Calculated properties

hexagonal ZnTe (P6_3mc, #186) / Stillinger-Weber (force field) / V/N 28.4 Å3/atom [measured: volume = 27.59 Å³/atom (diffraction)]
CoZnTe2 (P3m1, #156), +1.5% biaxial strain in the (11-20) plane, other dimensions held / GGA-PBE / total magnetic moment per atom 0.53 μB per atom
TiGe (F-43m, #216) / GGA-PBE / V/N 24.9 Å3/atom
rock-salt VN (Fm-3m, #225) / GGA-PBE / theoretical density 6.176 g/cm³ / average distance from each atom to its closest neighbor 2.059 Å / a-axis length 4.118 Å / avg. NN distance at the V site (6 neighbors) 2.059 Å [measured: density = 6.13 g/cm³ (rock-salt (B1), theoretical density from lattice constant), a = 4.139 Å (face centred cubic)]